DFT results

HoSrIO$_{6}$ in P-31c, #163 by r2SCAN shifted to the HSE06 gap -> refractive index extrapolated to infinite wavelength 1.78, high-frequency dielectric constant 3.15, refractive index n (λ = 589 nm) 1.80, birefringence in the long-wavelength limit 0.069, optical anisotropy Δn (589 nm) 0.073, Abbe coefficient 46
beta-nickel(II) oxalate by r2SCAN+U shifted to the HSE06 gap -> refractive index extrapolated to infinite wavelength 1.80, high-frequency dielectric constant 3.24, refractive index n (λ = 589 nm) 1.83, birefringence in the long-wavelength limit 0.309, optical anisotropy Δn (589 nm) 0.328, Abbe coefficient 37
NpCuBa$_{2}$S$_{5}$ in Cmc2$_{1}$, #36 by r2SCAN+rVV10 shifted to the HSE06 gap -> refractive index extrapolated to infinite wavelength 3.07, high-frequency dielectric constant 9.41, refractive index n (λ = 589 nm) 2.35, birefringence in the long-wavelength limit 0.381, optical anisotropy Δn (589 nm) 0.298, direct-transition absorption onset at α = 1 × 10⁴ cm⁻¹ 0.80 eV
YCe$_{2}$K$_{3}$Se$_{6}$ in C2/m, #12 by r2SCAN+rVV10 shifted to the HSE06 gap -> refractive index extrapolated to infinite wavelength 2.07, high-frequency dielectric constant 4.28, refractive index n (λ = 589 nm) 2.13, birefringence in the long-wavelength limit 0.100, optical anisotropy Δn (589 nm) 0.117, Abbe coefficient 23
Ba5Cd2Sb4O2 in C2/m by r2SCAN+rVV10 shifted to the HSE06 gap -> refractive index extrapolated to infinite wavelength 3.26, high-frequency dielectric constant 10.6, refractive index n (λ = 589 nm) 3.70, birefringence in the long-wavelength limit 0.442, optical anisotropy Δn (589 nm) 0.113, direct-transition absorption onset at α = 1 × 10⁴ cm⁻¹ 0.47 eV
RbCoCl3 in P63/mmc by r2SCAN+U+rVV10 shifted to the HSE06 gap -> refractive index extrapolated to infinite wavelength 1.74, high-frequency dielectric constant 3.02, refractive index n (λ = 589 nm) 1.76, birefringence in the long-wavelength limit 0.025, optical anisotropy Δn (589 nm) 0.026, Abbe coefficient 41; vs measured: refractive index 1.668 (at 589 nm, in the basal plane, grain immersion in white light)
NaK$_{4}$H$_{5}$ in R-3m, #166 by r2SCAN shifted to the HSE06 gap -> refractive index extrapolated to infinite wavelength 1.60, high-frequency dielectric constant 2.55, refractive index n (λ = 589 nm) 1.64, birefringence in the long-wavelength limit 0.004, optical anisotropy Δn (589 nm) 0.005, Abbe coefficient 18
HfZnBa$_{2}$S$_{5}$ in Cmc2$_{1}$, #36 by r2SCAN+rVV10 shifted to the HSE06 gap -> refractive index extrapolated to infinite wavelength 2.40, high-frequency dielectric constant 5.76, refractive index n (λ = 589 nm) 2.56, birefringence in the long-wavelength limit 0.133, optical anisotropy Δn (589 nm) 0.195, direct-transition absorption onset at α = 1 × 10⁴ cm⁻¹ 2.41 eV
VAgNaBr$_{6}$ in C2, #5 by r2SCAN+U+rVV10 shifted to the HSE06 gap -> refractive index extrapolated to infinite wavelength 2.38, high-frequency dielectric constant 5.66, refractive index n (λ = 589 nm) 2.27, birefringence in the long-wavelength limit 0.533, optical anisotropy Δn (589 nm) 0.930, direct-transition absorption onset at α = 1 × 10⁴ cm⁻¹ 1.08 eV
ZnInON in Pmc21 by r2SCAN shifted to the HSE06 gap -> refractive index extrapolated to infinite wavelength 2.38, high-frequency dielectric constant 5.68, refractive index n (λ = 589 nm) 2.44, birefringence in the long-wavelength limit 0.075, optical anisotropy Δn (589 nm) 0.019, direct-transition absorption onset at α = 1 × 10⁴ cm⁻¹ 1.36 eV
Sn2OF2 in C2/m by r2SCAN+rVV10 shifted to the HSE06 gap -> refractive index extrapolated to infinite wavelength 2.12, high-frequency dielectric constant 4.48, refractive index n (λ = 589 nm) 2.24, birefringence in the long-wavelength limit 0.187, optical anisotropy Δn (589 nm) 0.260, Abbe coefficient 11
VUCsO$_{6}$ in P2$_{1}$/c, #14 by r2SCAN shifted to the HSE06 gap -> refractive index extrapolated to infinite wavelength 1.93, high-frequency dielectric constant 3.71, refractive index n (λ = 589 nm) 1.98, birefringence in the long-wavelength limit 0.056, optical anisotropy Δn (589 nm) 0.037, Abbe coefficient 22; vs measured: refractive index 2.49 (at 589 nm, middle principal value, synthetic anhydrous analogue of margaritasite)
C$_{16}$H$_{19}$ClO$_{2}$S in P-1, #2 by r2SCAN+rVV10 shifted to the HSE06 gap -> refractive index extrapolated to infinite wavelength 1.74, high-frequency dielectric constant 3.03, refractive index n (λ = 589 nm) 1.78, birefringence in the long-wavelength limit 0.271, optical anisotropy Δn (589 nm) 0.312, Abbe coefficient 26
DyTlP$_{2}$Se$_{6}$ in P2$_{1}$, #4 by r2SCAN+rVV10 shifted to the HSE06 gap -> refractive index extrapolated to infinite wavelength 2.77, high-frequency dielectric constant 7.70, refractive index n (λ = 589 nm) 3.07, birefringence in the long-wavelength limit 0.094, optical anisotropy Δn (589 nm) 0.096, direct-transition absorption onset at α = 1 × 10⁴ cm⁻¹ 2.43 eV
VP$_{2}$H$_{8}$Br$_{6}$ in I4/m, #87 by r2SCAN+rVV10 shifted to the HSE06 gap -> refractive index extrapolated to infinite wavelength 2.12, high-frequency dielectric constant 4.51, refractive index n (λ = 589 nm) 2.49, birefringence in the long-wavelength limit 0.244, optical anisotropy Δn (589 nm) 0.660, direct-transition absorption onset at α = 1 × 10⁴ cm⁻¹ 2.11 eV
Cs$_{5}$AtBr$_{4}$ in Immm, #71 by r2SCAN+rVV10 shifted to the HSE06 gap -> refractive index extrapolated to infinite wavelength 1.66, high-frequency dielectric constant 2.76, refractive index n (λ = 589 nm) 1.69, birefringence in the long-wavelength limit 0.002, optical anisotropy Δn (589 nm) 0.002, Abbe coefficient 31
C$_{14}$H$_{28}$CoN$_{2}$O$_{16}$P$_{4}$ in P-1, #2 by r2SCAN+rVV10 shifted to the HSE06 gap -> refractive index extrapolated to infinite wavelength 1.56, high-frequency dielectric constant 2.43, refractive index n (λ = 589 nm) 1.57, birefringence in the long-wavelength limit 0.124, optical anisotropy Δn (589 nm) 0.132, Abbe coefficient 69
6H-WCr$_{2}$Ba$_{3}$O$_{9}$ in P6$_{3}$/mmc, #194 by r2SCAN+U shifted to the HSE06 gap -> refractive index extrapolated to infinite wavelength 2.21, high-frequency dielectric constant 4.88, refractive index n (λ = 589 nm) 2.29, birefringence in the long-wavelength limit 0.043, optical anisotropy Δn (589 nm) 0.056, Abbe coefficient 18
NpSc$_{2}$FeO$_{8}$ in Cmmm, #65 by r2SCAN+U shifted to the HSE06 gap -> refractive index extrapolated to infinite wavelength 2.29, high-frequency dielectric constant 5.22, refractive index n (λ = 589 nm) 2.43, birefringence in the long-wavelength limit 0.247, optical anisotropy Δn (589 nm) 0.283, direct-transition absorption onset at α = 1 × 10⁴ cm⁻¹ 2.54 eV
PdCuBiTe$_{3}$ in P2$_{1}$2$_{1}$2$_{1}$, #19 by r2SCAN+rVV10 shifted to the HSE06 gap -> refractive index extrapolated to infinite wavelength 5.15, high-frequency dielectric constant 26.5, refractive index n (λ = 589 nm) 4.09, birefringence in the long-wavelength limit 0.341, optical anisotropy Δn (589 nm) 0.274, direct-transition absorption onset at α = 1 × 10⁴ cm⁻¹ 0.92 eV
InAuS$_{2}$ in Pccm, #49 by r2SCAN+rVV10 shifted to the HSE06 gap -> refractive index extrapolated to infinite wavelength 2.57, high-frequency dielectric constant 6.60, refractive index n (λ = 589 nm) 2.76, birefringence in the long-wavelength limit 0.276, optical anisotropy Δn (589 nm) 0.310, direct-transition absorption onset at α = 1 × 10⁴ cm⁻¹ 2.69 eV
MnICl in P2$_{1}$/c, #14 by r2SCAN+U+rVV10 shifted to the HSE06 gap -> refractive index extrapolated to infinite wavelength 1.99, high-frequency dielectric constant 3.96, refractive index n (λ = 589 nm) 2.05, birefringence in the long-wavelength limit 0.039, optical anisotropy Δn (589 nm) 0.045, Abbe coefficient 24
SnInAgTe$_{4}$ in I-4, #82 by r2SCAN shifted to the HSE06 gap + spin-orbit coupling -> refractive index extrapolated to infinite wavelength 3.22, high-frequency dielectric constant 10.4, refractive index n (λ = 589 nm) 3.73, birefringence in the long-wavelength limit 0.014, optical anisotropy Δn (589 nm) 0.011, direct-transition absorption onset at α = 1 × 10⁴ cm⁻¹ 1.18 eV
weberite-type CrNiNa$_{2}$F$_{7}$ by r2SCAN+U shifted to the HSE06 gap -> refractive index extrapolated to infinite wavelength 1.47, high-frequency dielectric constant 2.16, refractive index n (λ = 589 nm) 1.48, birefringence in the long-wavelength limit 0.012, optical anisotropy Δn (589 nm) 0.013, Abbe coefficient 62
IrSrF$_{5}$ in C2/c, #15 by r2SCAN shifted to the HSE06 gap -> refractive index extrapolated to infinite wavelength 1.57, high-frequency dielectric constant 2.46, refractive index n (λ = 589 nm) 1.60, birefringence in the long-wavelength limit 0.098, optical anisotropy Δn (589 nm) 0.140, Abbe coefficient 25
Zn$_{2}$Sr$_{2}$Sb$_{2}$O in P6$_{3}$/mmc, #194 by r2SCAN shifted to the HSE06 gap -> refractive index extrapolated to infinite wavelength 3.03, high-frequency dielectric constant 9.21, refractive index n (λ = 589 nm) 3.62, birefringence in the long-wavelength limit 0.545, optical anisotropy Δn (589 nm) 0.931, direct-transition absorption onset at α = 1 × 10⁴ cm⁻¹ 1.77 eV
BaBiZnF7 in P21/c by r2SCAN shifted to the HSE06 gap + spin-orbit coupling -> refractive index extrapolated to infinite wavelength 1.66, high-frequency dielectric constant 2.75, refractive index n (λ = 589 nm) 1.68, birefringence in the long-wavelength limit 0.027, optical anisotropy Δn (589 nm) 0.028, Abbe coefficient 44
CsSmZnTe3 in Cmcm by r2SCAN+rVV10 shifted to the HSE06 gap -> refractive index extrapolated to infinite wavelength 2.54, high-frequency dielectric constant 6.47, refractive index n (λ = 589 nm) 2.88, birefringence in the long-wavelength limit 0.173, optical anisotropy Δn (589 nm) 0.407, direct-transition absorption onset at α = 1 × 10⁴ cm⁻¹ 2.18 eV
MgCs$_{2}$GeBr$_{6}$ in Fm-3m, #225 by r2SCAN+rVV10 shifted to the HSE06 gap -> refractive index extrapolated to infinite wavelength 2.01, high-frequency dielectric constant 4.05, refractive index n (λ = 589 nm) 2.10, Abbe coefficient 14, direct-transition absorption onset at α = 1 × 10⁴ cm⁻¹ 3.57 eV, calculated excess of the optical onset over the energy gap 0.45 eV
Na2Tl3I3Br2 in I4/mmm by r2SCAN+rVV10 shifted to the HSE06 gap -> refractive index extrapolated to infinite wavelength 2.09, high-frequency dielectric constant 4.36, refractive index n (λ = 589 nm) 2.22, birefringence in the long-wavelength limit 0.058, optical anisotropy Δn (589 nm) 0.094, Abbe coefficient 11
Hf$_{15}$BaO$_{31}$ in P1, #1 by r2SCAN shifted to the HSE06 gap -> refractive index extrapolated to infinite wavelength 2.07, high-frequency dielectric constant 4.27, refractive index n (λ = 589 nm) 2.10, birefringence in the long-wavelength limit 0.052, optical anisotropy Δn (589 nm) 0.056, Abbe coefficient 45
PtMgO$_{3}$ in Cmcm, #63 by r2SCAN shifted to the HSE06 gap -> refractive index extrapolated to infinite wavelength 2.42, high-frequency dielectric constant 5.85, refractive index n (λ = 589 nm) 2.53, birefringence in the long-wavelength limit 0.173, optical anisotropy Δn (589 nm) 0.190, Abbe coefficient 17